Calculated properties

ScIn3O6 [R3] by MACE-MPA-0 (machine-learned potential) => second-order elastic constant C44 63.54 GPa, Poisson's ratio from the Hill-averaged bulk and shear moduli 0.318, polycrystalline longitudinal sound velocity 6.239 km s⁻¹, transverse sound velocity vt of the polycrystalline aggregate 3.224 km s⁻¹, Debye temperature ΘD from the average sound velocity 457.9 K
CsAuC2N2 [R-3] by SevenNet-0 (machine-learned potential) => second-order elastic constant C44 3.33 GPa, Poisson's ratio from the Hill-averaged bulk and shear moduli 0.331, polycrystalline longitudinal sound velocity 2.298 km s⁻¹, transverse sound velocity vt of the polycrystalline aggregate 1.156 km s⁻¹, Debye temperature ΘD from the average sound velocity 122.2 K
Pd [Fm-3m] by DFT-r2SCAN => second-order elastic constant C44 62.17 GPa, Poisson's ratio from the Hill-averaged bulk and shear moduli 0.397, polycrystalline longitudinal sound velocity 4.548 km s⁻¹, transverse sound velocity vt of the polycrystalline aggregate 1.880 km s⁻¹, Debye temperature ΘD from the average sound velocity 257.1 K [measured: C44 = 72 GPa (fcc, 300 K), Poisson's ratio = 0.39 (polycrystal, 295 K), longitudinal speed of sound = 4.68 km/s, transverse speed of sound = 1932 m/s (polycrystal, 293 K), Debye temperature = 275 K]
Al5P3As2 [I-4m2] by GFN1-xTB (tight binding) => second-order elastic constant C44 44.00 GPa, Poisson's ratio from the Hill-averaged bulk and shear moduli 0.289, estimated Vickers hardness (empirical correlation) 5.089 GPa, polycrystalline longitudinal sound velocity 6.244 km s⁻¹, transverse sound velocity vt of the polycrystalline aggregate 3.398 km s⁻¹, Debye temperature ΘD from the average sound velocity 405.9 K
AlAsO4 [I-4], cell parameters taken from AlPO4 by MACE-MPA-0 (machine-learned potential) => second-order elastic constant C44 15.84 GPa, Poisson's ratio from the Hill-averaged bulk and shear moduli 0.208, polycrystalline longitudinal sound velocity 4.075 km s⁻¹, transverse sound velocity vt of the polycrystalline aggregate 2.475 km s⁻¹, Debye temperature ΘD from the average sound velocity 320.5 K
Nb4CAs3 [P3m1] by PET-MAD-S 1.6 (machine-learned potential) => second-order elastic constant C44 147.0 GPa, Poisson's ratio from the Hill-averaged bulk and shear moduli 0.254, polycrystalline longitudinal sound velocity 6.314 km s⁻¹, transverse sound velocity vt of the polycrystalline aggregate 3.624 km s⁻¹, Debye temperature ΘD from the average sound velocity 475.9 K
Zr4AlCd [P-6m2] by PET-OMAD-S (machine-learned potential) => second-order elastic constant C44 37.31 GPa, Poisson's ratio from the Hill-averaged bulk and shear moduli 0.323, polycrystalline longitudinal sound velocity 4.687 km s⁻¹, transverse sound velocity vt of the polycrystalline aggregate 2.395 km s⁻¹, Debye temperature ΘD from the average sound velocity 291.1 K
Y6SiC2Pb [P4/mmm] by PET-OMAD-S (machine-learned potential) => second-order elastic constant C44 55.53 GPa
InGaSb2 [P3m1] by PET-MAD-S 1.6 (machine-learned potential) => second-order elastic constant C44 20.16 GPa, Poisson's ratio from the Hill-averaged bulk and shear moduli 0.266, estimated Vickers hardness (empirical correlation) 3.718 GPa, polycrystalline longitudinal sound velocity 3.729 km s⁻¹, transverse sound velocity vt of the polycrystalline aggregate 2.105 km s⁻¹, Debye temperature ΘD from the average sound velocity 219.6 K
HfO2 [P42/nmc] by PET-OMAD-S+D3(BJ) (machine-learned potential) => second-order elastic constant C44 41.88 GPa, Poisson's ratio from the Hill-averaged bulk and shear moduli 0.307 [measured: HfO2 (phase not stated): Poisson's ratio = 0.25 (bulk value)]
Sr2AlNbO6 [P4/mmm] by MACE-MPA-0 (machine-learned potential) => second-order elastic constant C44 103.1 GPa
VMnFe4 [P-6m2] by MACE-MPA-0 (machine-learned potential) => second-order elastic constant C44 61.37 GPa
Ga5InN4As2 [P3m1] by PET-MAD-S 1.6 (machine-learned potential) => second-order elastic constant C44 1.13 GPa, Poisson's ratio from the Hill-averaged bulk and shear moduli 0.403
In2GaP2Sb [P3m1] by PET-MAD-S 1.6 (machine-learned potential) => second-order elastic constant C44 24.82 GPa, Poisson's ratio from the Hill-averaged bulk and shear moduli 0.296, estimated Vickers hardness (empirical correlation) 4.062 GPa, polycrystalline longitudinal sound velocity 4.300 km s⁻¹, transverse sound velocity vt of the polycrystalline aggregate 2.315 km s⁻¹, Debye temperature ΘD from the average sound velocity 257.6 K
InGaPAs [R3m], cell parameters taken from InGaPSb by PBE+D3(BJ) => second-order elastic constant C44 28.77 GPa
Mo4AlC3 [P6_3/mmc] by PET-OMat-S (machine-learned potential) => second-order elastic constant C44 122.0 GPa, Poisson's ratio from the Hill-averaged bulk and shear moduli 0.269, polycrystalline longitudinal sound velocity 6.903 km s⁻¹, transverse sound velocity vt of the polycrystalline aggregate 3.879 km s⁻¹, Debye temperature ΘD from the average sound velocity 561.0 K
Li8GeO6 [P6_3cm] by rigid-ion Morse (force field) => second-order elastic constant C44 43.51 GPa, Poisson's ratio from the Hill-averaged bulk and shear moduli 0.329, polycrystalline longitudinal sound velocity 7.855 km s⁻¹, transverse sound velocity vt of the polycrystalline aggregate 3.962 km s⁻¹, Debye temperature ΘD from the average sound velocity 622.6 K
ScGa5Al2O12 [R3] by MACE-MPA-0 (machine-learned potential) => second-order elastic constant C44 81.84 GPa, Poisson's ratio from the Hill-averaged bulk and shear moduli 0.301, polycrystalline longitudinal sound velocity 7.765 km s⁻¹, transverse sound velocity vt of the polycrystalline aggregate 4.140 km s⁻¹, Debye temperature ΘD from the average sound velocity 641.5 K
Cu by DFT-PBE => second-order elastic constant C44 77.74 GPa, Poisson's ratio from the Hill-averaged bulk and shear moduli 0.338, polycrystalline longitudinal sound velocity 4.831 km s⁻¹, transverse sound velocity vt of the polycrystalline aggregate 2.391 km s⁻¹, Debye temperature ΘD from the average sound velocity 349.0 K [measured: C44 = 75 GPa (cubic, single crystal, 298 K), Poisson's ratio = 0.34 (fcc, 293 K), longitudinal speed of sound = 4760 m/s (fcc), transverse speed of sound = 2.27 km/s (approximate), Debye temperature = 315 K (fcc, 298 K)]
RbGe2AsBr2 [P-6m2] by DFT-PBEsol => second-order elastic constant C44 23.88 GPa, Poisson's ratio from the Hill-averaged bulk and shear moduli 0.300, polycrystalline longitudinal sound velocity 3.506 km s⁻¹, transverse sound velocity vt of the polycrystalline aggregate 1.873 km s⁻¹, Debye temperature ΘD from the average sound velocity 207.1 K
Sc4YAl2N7 [R3m] by PET-OMat-S+D3(BJ) (machine-learned potential) => second-order elastic constant C44 138.4 GPa
InAlSe3 [R3c] by MACE-MPA-0 (machine-learned potential) => second-order elastic constant C44 16.83 GPa, Poisson's ratio from the Hill-averaged bulk and shear moduli 0.345, polycrystalline longitudinal sound velocity 4.082 km s⁻¹, transverse sound velocity vt of the polycrystalline aggregate 1.986 km s⁻¹, Debye temperature ΘD from the average sound velocity 232.3 K
YCd4PO4 [P4/mmm] by PET-OMat-S (machine-learned potential) => second-order elastic constant C44 24.70 GPa
YSc2In2N5 [R3m] by MACE-MPA-0 (machine-learned potential) => second-order elastic constant C44 91.20 GPa, Poisson's ratio from the Hill-averaged bulk and shear moduli 0.242, polycrystalline longitudinal sound velocity 7.063 km s⁻¹, transverse sound velocity vt of the polycrystalline aggregate 4.123 km s⁻¹, Debye temperature ΘD from the average sound velocity 581.9 K